DFT results

Ti<sub>6</sub>PdAu in Pm-3 was studied in PBEsol, where its formation energy equals -0.39 eV/atom. Within r2SCAN, SrZrPt2 in P4/mmm is found to have a density of 10.84 g/cm³, a mean distance to the nearest neighbour of 2.945 Å, a lattice constant a of 3.425 Å, a lattice constant c of 7.434 Å and a mean distance from the Pt site to its 5 nearest neighbours of 2.832 Å. InGa2Al3P6 in P-4m2 was studied in LAK, where its formation energy equals -0.64 eV/atom. VInSbF<sub>6</sub> in P3 (ε<sub>biax</sub> = -1% in the (0001) plane) was studied in r²SCAN+rVV10 (remark: without LO-TO splitting), where its highest zone-center phonon frequency equals 460 cm-1. NaLuTe<sub>2</sub> in R-3m was studied in PET-OMat-S (machine-learned potential), where its shear modulus (Hill average) equals 17.77 GPa, its Young's modulus (Hill average) equals 44.56 GPa, its elastic constant C11 equals 64.34 GPa, its elastic constant C12 equals 18.16 GPa, its elastic constant C13 equals 17.62 GPa and its elastic constant C33 equals 41.87 GPa. Within LDA, gray As in R-3m is found to have a volume of 20.4 Å³/atom. Experimentally, As (R-3m) has a volume of 21.52 Å³/atom (299 K, diffraction). Within MACE-MPA-0 (machine-learned potential), BaRh<sub>2</sub>Si in R-3m is found to have a bulk modulus of 68 GPa. Within PBEsol, Zr<sub>4</sub>CN<sub>3</sub> in Amm2 is found to have a volume of 12.3 Å³/atom.